{"compound": "rutile TiO2", "space_group": "P42/mnm", "system": "-1.5% biaxial strain in the (001) plane", "method": "DFT (PBE)", "V/N [Å³ per atom]": 10.4, "expt.": "unstrained TiO2 (P42/mnm): volume 10.41 Å³/atom (diffraction)"}
{"compound": "rhombohedral LiAgF₂", "space_group": "R3̄m", "system": "ε_[11̄00] = -3%, uniaxial", "method": "DFT (PBE)", "mean transverse strain ε_trans [%]": 0.721}
{"compound": "monoclinic Sn₃Ge₃N₈", "space_group": "Pm", "method": "mBJ", "conduction-band effective mass [m_e]": 0.24}
{"compound": "rhombohedral InSbSe₂Te", "space_group": "R3m", "method": "PBE+D3(BJ)", "B0 [GPa]": 36}
{"compound": "Nb₂CSn MAX phase", "space_group": "P6₃/mmc", "method": "DFT (PBEsol)", "V/N [Å³ per atom]": 15.5}
{"compound": "hexagonal MgTe", "space_group": "P6₃mc", "system": "at 3 gigapascals", "method": "DFT (PBE)", "direction-averaged hole mass mh (harmonic mean) [m_e]": 0.466}
{"compound": "tetragonal MoCSi", "space_group": "I4mm", "system": "(001) plane strained biaxially by +1.6%", "method": "DFT (PBE)", "DOS within ~0.2 eV of EF [states/eV per atom]": 0.559, "average electron speed at the Fermi level [10⁵ m/s]": 4.210, "strain-induced change in total energy [meV atom⁻¹]": 5.724, "half-trace of the in-plane stress tensor (compression negative) [GPa]": 4.809}
{"compound": "pyrochlore Pb₂Ta₂O₇", "system": "at 12 gigapascals", "method": "DFT (PBE)", "calculated band gap [eV]": 1.54}
{"compound": "orthorhombic AgTaNbMo₃", "space_group": "Cmm2", "method": "PET-OMat-S (machine-learned potential)", "B0 [GPa]": 188}
{"compound": "rhombohedral MgCd₄O₅", "space_group": "R3m", "method": "DFT (PBE)", "D_calc [g/cm3]": 5.730, "average nearest-neighbour interatomic distance [Å]": 2.154, "unit cell dimension a [Å]": 3.547, "unit-cell parameter c [Å]": 44.21, "⟨d⟩ from the Cd site to its 4 NNs [Å]": 2.214}
{"compound": "tetragonal Cd₂STe", "space_group": "P4̄m2", "method": "DFT (r2SCAN)", "softest optical mode frequency at q = 0 (negative if unstable) [cm-1]": 42.41}
{"compound": "rhombohedral ScLuS₃", "space_group": "R3̄c", "method": "DFT (PBE)", "V/N [Å³ per atom]": 23.6}
{"compound": "monoclinic Ru₂PS₂Br", "space_group": "P2₁", "method": "PET-MAD-S 1.6 (machine-learned potential)", "softest optical mode frequency at q = 0 (negative if unstable) [cm-1]": 145.5}
{"compound": "Cu3Au-type PtCu₃", "method": "DFT (PBEsol)", "V/N [Å³ per atom]": 12.3}
{"compound": "Ru5Pt3Ni2", "space_group": "P2/m", "method": "DFT (PBE)", "remark": "doubtful: it includes the strain energy of another functional's geometry", "formation energy per atom [eV atom⁻¹]": 0.15}
{"compound": "monoclinic ZrTiO₄", "space_group": "Pc", "method": "DFT (PBE)", "calculated minimum direct band gap [eV]": 2.877, "expt.": "ZrTiO4 (alloy, Pbcn): band gap 3.65 eV (diffuse reflectance at room temperature)"}
{"compound": "tetragonal Mo₂RuCo", "space_group": "P4/mmm", "system": "constrained to the Ta₂RuCo lattice", "method": "DFT (PBEsol)", "softest optical mode frequency at q = 0 (negative if unstable) [cm-1]": -95.37}
{"compound": "tetragonal MgZn₄O₅", "space_group": "I4̄m2", "method": "SevenNet-0 (machine-learned potential)", "B0 [GPa]": 126}
{"compound": "C15 CaAl₂", "system": "at 1 gigapascals", "method": "DFT (PBEsol)", "V/N [Å³ per atom]": 20.5, "expt.": "CaAl2 (Fd-3m) at ambient pressure: volume 21.49 Å³/atom (diffraction)"}
{"compound": "BiSbTe3", "system": "sheet, +0.75% biaxial strain in its plane", "method": "DFT (PBE)", "calculated minimum direct band gap [eV]": 1.015}
{"compound": "tetragonal Ba₂ZrSnO₆", "space_group": "P4/mmm", "system": "P4/mmm ordering, 33% unlike pairs", "method": "HSE03", "remark": "doubtful: it includes the strain energy of another functional's geometry", "energy per atom referenced to the Fm3̄m atomic arrangement [meV atom⁻¹]": 15.08}
{"compound": "B-Nb2O5", "space_group": "C2/c", "system": "+0.8% uniaxial strain along [010]", "method": "DFT (r2SCAN)", "calculated minimum direct band gap [eV]": 3.191, "expt.": "unstrained Nb2O5 (orthorhombic, Pbam): band gap 3.5 eV"}
{"compound": "Sn6C5Ge", "space_group": "P3m1", "method": "PBE+D3", "DOS within ~0.4 eV of EF [states/eV per atom]": 0.169}
{"compound": "cubic SnOS", "space_group": "P2₁3", "method": "DFT (r2SCAN)", "B0 [GPa]": 115}